Simulation summary

Crystal & Symmetry & experiment & Functional & Atomic volume [A^3/atom] \\
\hline
monoclinic CaZnSi2P4 & Pc, No. 7 & - & r²SCAN & 21 \\
tetragonal CaTcAsH & P4/nmm, No. 129 & - & r²SCAN & 16 \\
monoclinic LiBaBr3 & P21/m, No. 11 & - & r²SCAN & 31 \\
cubic Li2CuAs & F-43m, No. 216 & - & r2SCAN+rVV10 & 13 \\
trigonal Mn5As2Te2 & P-3m1, No. 164 & - & r2SCAN+rVV10 & 21 \\
K3ReH6 & Fm-3m & - & r²SCAN & 16 \\
monoclinic MgBe2F6 & C2, No. 5 & - & GGA-PBE & 14 \\
tetragonal Pt6S5Br2 & I-4m2, No. 119 & - & HSE06+D3 & 20 \\
tetragonal Nb4Co7Ga4 & I-42m, No. 121 & - & r²SCAN & 13 \\
hexagonal ZrNi4B & P6/mmm, No. 191 & - & r²SCAN & 11 \\
triclinic NbTeBr3 & P-1, No. 2 & - & r2SCAN+rVV10 & 31 \\
trigonal Li3MnScO3F2 & P3m1, No. 156 & - & r2SCAN+U & 10 \\
Ba4Fe3O10 & C2/m & - & r2SCAN+U & 15 \\
tetragonal PrSF & P4/nmm, No. 129 & volume 18.06 Å³/atom (diffraction) & r²SCAN & 18 \\
tetragonal NdZrAs & P4/nmm, No. 129 & - & r2SCAN+rVV10 & 24 \\
hexagonal HfMn2 & P63/mmc, No. 194 & volume 14.79 Å³/atom (diffraction) & r²SCAN & 16 \\